Simulation summary

Q: What does PBEsol give for Sc<sub>4</sub>Rh<sub>3</sub>Cu (P4/mmm, #123)?
A: The mean atomic volume is 16.3 Å³/atom.

Q: What does PET-OMat-S (machine-learned potential) give for Sr4Pd8Bi3Sb (Fmm2)?
A: The mean atomic volume is 25.0 Å³/atom.

Task: estimate the r2SCAN result for BaMgAl2 (C2/m).
Answer: mean atomic volume 29.8 Å³/atom

Q: What does TPSS give for monoclinic Ga<sub>2</sub>S<sub>3</sub>?
A: The mean atomic volume is 22.5 Å³/atom.
In experiments on it, the volume is 21.34 Å³/atom (294 K, diffraction).

Q: What does SevenNet-l3i5 (machine-learned potential) give for MgBe<sub>2</sub>Zn<sub>2</sub>S<sub>5</sub> (R3m, #160)?
A: The mean atomic volume is 18.4 Å³/atom.

Task: estimate the HSE06 result for RbYTl<sub>2</sub>I<sub>6</sub> (R3, #146).
Answer: mean atomic volume 49.9 Å³/atom

Task: estimate the r2SCAN result for Ru3RhAl4 (P4/mmm).
Answer: mean atomic volume 13.2 Å³/atom

Q: What does MACE-MPA-0 (machine-learned potential) give for RbHg<sub>2</sub>ScTe<sub>4</sub> (I222, #23)?
A: The mean atomic volume is 42.9 Å³/atom.

Q: What does r2SCAN give for Sr<sub>2</sub>RhAuN (P4/mmm, #123)?
A: The mean atomic volume is 21.9 Å³/atom.

Task: estimate the r2SCAN result for Hf<sub>3</sub>TiAs<sub>4</sub> (P3m1, #156).
Answer: mean atomic volume 19.2 Å³/atom

Task: estimate the r2SCAN result for MgHfZn<sub>2</sub> (P4/mmm, #123).
Answer: mean atomic volume 17.3 Å³/atom

Task: estimate the PBEsol result for Sb<sub>4</sub>Te<sub>4</sub>SeS<sub>3</sub> (P1, #1).
Answer: mean atomic volume 28.3 Å³/atom

Task: estimate the r2SCAN result for GeSi2 (I41/amd).
Answer: mean atomic volume 20.9 Å³/atom

Q: What does HSE06+D3(BJ) give for LaScI<sub>2</sub>Br<sub>2</sub> (Pm, #6)?
A: The mean atomic volume is 31.6 Å³/atom.

Task: estimate the PBEsol result for U<sub>4</sub>Co<sub>3</sub>PtSn<sub>2</sub> (Amm2, #38).
Answer: mean atomic volume 18.4 Å³/atom

Task: estimate the PET-OMat-S (machine-learned potential) result for NaGeSb (P63mc).
Answer: mean atomic volume 28.6 Å³/atom

Task: estimate the AM05+U result for K<sub>4</sub>AuCuAs<sub>2</sub> (C2/m, #12).
Answer: mean atomic volume 28.5 Å³/atom

Q: What does rVV10 give for ScSeCl (Pmmn)?
A: The mean atomic volume is 25.0 Å³/atom.

Task: estimate the MACE-MPA-0 (machine-learned potential) result for HfZrIr4 (F-43m).
Answer: mean atomic volume 16.9 Å³/atom

Q: What does r2SCAN give for LaAuAsH (P3m1, #156)?
A: The mean atomic volume is 18.8 Å³/atom.

Q: What does r2SCAN give for CaSc<sub>2</sub>Zn<sub>9</sub> (C2/m, #12)?
A: The mean atomic volume is 16.7 Å³/atom.

Q: What does MS-PBEl give for Li<sub>2</sub>BaCaBi<sub>2</sub> (C2/m, #12)?
A: The mean atomic volume is 29.9 Å³/atom.

Q: What does r2SCAN+D3(BJ) give for LaZnIn (C2/m)?
A: The mean atomic volume is 24.9 Å³/atom.

Task: estimate the r2SCAN result for triclinic CuWO4 (P-1) (remark: not the ground state).
Answer: mean atomic volume 11.1 Å³/atom
Experiment gives it a volume of 11.10 Å³/atom (diffraction).

Task: estimate the r2SCAN result for Zr<sub>2</sub>Ni<sub>3</sub>Ir (R-3m, #166).
Answer: mean atomic volume 14.5 Å³/atom

Task: estimate the PBEsol result for Ti<sub>3</sub>V<sub>2</sub>N<sub>4</sub> (C2/m, #12).
Answer: mean atomic volume 9.8 Å³/atom

Task: estimate the r2SCAN result for TaW<sub>3</sub>Al<sub>12</sub> (Immm, #71).
Answer: mean atomic volume 15.1 Å³/atom

Task: estimate the mBEEF result for CdHg<sub>3</sub>SeS<sub>3</sub> (R3m, #160).
Answer: mean atomic volume 26.9 Å³/atom

Q: What does r2SCAN give for AuAl (P4/nmm, #129)?
A: The mean atomic volume is 16.8 Å³/atom.

Q: What does r2SCAN give for MnPtF<sub>6</sub> (R-3, #148) (remark: not the ground state)?
A: The mean atomic volume is 13.3 Å³/atom.
Experiment gives MnPtF6 (R-3) a volume of 13.30 Å³/atom (diffraction).

Q: What does HSE06 give for Cs<sub>2</sub>SnCl<sub>4</sub>Br<sub>2</sub> (I4/mmm, #139)?
A: The mean atomic volume is 35.3 Å³/atom.

Q: What does HSE06+D3 give for Ca<sub>2</sub>SOCl<sub>2</sub> (C2, #5)?
A: The mean atomic volume is 23.1 Å³/atom.